Computed values

r2SCAN+SOC run on 2H-VSe2 finished: largest on-site spin moment = 1.127 μ_B, magnitude of the largest atomic orbital magnetic moment = 0.008 μ_B
HSE06 hybrid DFT run on In6N3PAs2 (P31m) finished: lowest optical phonon frequency at Γ (imaginary shown as negative) = 56.75 1/cm
r2SCAN meta-GGA run on VNi2Zn (P4/mmm) finished: unit-cell parameter a = 2.564 Å, c = 7.044 Å, calculated density = 8.380 g/cm3, average nearest-neighbour interatomic distance = 2.524 Å
DFT (PBEsol) run on Mg2PbGeN4 (Pmn21) finished: conduction-band effective mass = 0.13 mₑ
r2SCAN meta-GGA run on rock-salt CaTe (Fm-3m), at 1.5 GPa finished: mean atomic volume = 31.4 A^3/atom [measured: CaTe (Fm-3m) at ambient pressure: volume 31.93 Å³/atom (diffraction)]
GFN1-xTB (tight binding) run on In6NP2As3 (P3m1) finished: arithmetic mean of the Voigt and Reuss shear moduli = 16.29 GPa, modulus of elasticity (Hill average) = 44.69 GPa, single-crystal elastic constant C11 = 83.64 GPa, single-crystal elastic constant C12 = 45.79 GPa, single-crystal elastic constant C13 = 41.84 GPa, single-crystal elastic constant C33 = 95.57 GPa
DFT-LDA run on Sn3Ge3Se2S2Te2 (Cm) (remark: doubtful: it includes the strain energy of another functional's geometry) finished: mixing enthalpy with respect to Cm Sn3Ge3Se4Te2 and Cm Sn3Ge3S4Te2 = -3.906 meV atom⁻¹
DFT (PBEsol) run on PdPt2Sb2 (R-3m), +2% uniaxial strain along [1-100], other dimensions held finished: lowest optical phonon frequency at Γ (imaginary shown as negative) = 67.19 1/cm
PET-OMat-S (machine-learned potential) run on PdAuNiIn (Pmmm) finished: arithmetic mean of the Voigt and Reuss shear moduli = 49.91 GPa, modulus of elasticity (Hill average) = 133.7 GPa, Poisson's ratio (Voigt–Reuss–Hill average) = 0.340, longitudinal wave speed c_L in a polycrystal = 4.081 km s⁻¹, shear sound speed (polycrystalline) = 2.010 km s⁻¹, elastic Debye temperature θ_D = 266.5 K
SevenNet-0 (machine-learned potential) run on Rb3LaBr6 (C2/m) (remark: without LO-TO splitting) finished: highest optical phonon frequency at Γ = 148 1/cm
DFT (PBEsol) run on Ge3N4 (P31c), -1.2% uniaxial strain along [11-20] (remark: without LO-TO splitting) finished: highest optical phonon frequency at Γ = 882 1/cm [measured: unstrained Ge3N4 (Fd-3m): highest zone-centre phonon 854 cm⁻¹ (polycrystal, Raman)]
r2SCAN+SOC run on TiNbB4 (Pmma), 2 + 2 superlattice finished: calculated VBM–CBM gap = 0.00 eV
HSE06 hybrid DFT run on BaSrZn2SiGa (P3m1) finished: mean atomic volume = 26.9 A^3/atom
r2SCAN+D3(BJ) run on K2GaScO4 (P2/m) finished: lowest optical phonon frequency at Γ (imaginary shown as negative) = 123.7 1/cm, mean clamped-ion dielectric constant = 3.590, static refractive index n(0) averaged over directions = 1.895
HSE06 hybrid DFT run on MoNi3 (Pmmm), on the lattice of MoPt3 finished: lowest optical phonon frequency at Γ (imaginary shown as negative) = -106.6 1/cm
r2SCAN meta-GGA run on Rb2CuAuO4 (Amm2) finished: calculated minimum vertical band gap = 1.440 eV